Computed values

Crystal  Space group  System  expt.  Method  Remark  Mean atomic volume [Å³/atom]
Ti4InPbN2  P-6m2  -2.4% biaxial strain parallel to (0001)  -  GGA-PBEsol  -  14.2
In5Zn  Pmma  -  -  MACE-MPA-0 (machine-learned potential)  -  25.6
V2W2Mo3  C2/m  -  -  PET-MAD-S 1.6 (machine-learned potential)  -  15.1
TaNbCo4  P63mc  nonmagnetic calculation  -  BEEF-vdW  -  12.7
rock-salt CdO  -  -1% biaxial strain parallel to (110)  unstrained CdO (Fm-3m): volume 12.94 Å³/atom (diffraction)  HSE  -  12.9
In4NP2As  P3m1  -  -  MACE-MPA-0 (machine-learned potential)  -  24.4
TaTi  P4/nmm  -3% biaxial strain parallel to (100)  -  r²SCAN  -  17.4
Ni2C  P42/mnm  -  -  MACE-MPA-0 (machine-learned potential)  -  9.4
Fe2PdNi9  P4/mmm  -  -  EAM (force field)  -  11.4
Hf3NbN  Pm-3m  -  -  TM  -  17.3
BaCa3Ge4O12  Pm  -3.6% biaxial strain in the (100) plane  -  PET-OMat-S (machine-learned potential)  -  10.7
Li2CaAsP  Fmm2  I4mm ordering  -  PET-OMat-S (machine-learned potential)  -  18.2
As3TeS2  P-3m1  -  -  rev-vdW-DF2  -  22.8
RuIrO4  Pmn21  -1.2% biaxial strain in the (001) plane  -  MS1  -  10.5
face-centered cubic Ag  -  +0.75% biaxial strain parallel to (111)  unstrained Ag (Fm-3m): volume 17.05 Å³/atom (293 K, diffraction)  HSE  doubtful: the k-mesh, or the interpolation on it, may be too coarse  17.8
MgCdHg4S6  Cm  -  -  HSE  -  25.4
VGe  P213  -  -  HSE  -  14.0
Ga2SSe2  Cc  -  -  optB88-vdW  -  25.0
Zr3Ti3Sn2Si  P-62m  -  -  GGA-PBEsol  -  19.3
FeS6F2  P-1  spins alternating (001) planes  -  rev-vdW-DF2  -  18.6
LiInGeSe4  I-4  -  -  WC  -  25.6
PdAgCuO4  Imma  +1% biaxial strain parallel to (001)  -  GGA-PBEsol  -  11.7
Y3SnC  Pm-3m  -  -  HSE  -  23.2
PdIn2F5  P4/mmm  -  -  SevenNet-l3i5 (machine-learned potential)  -  18.7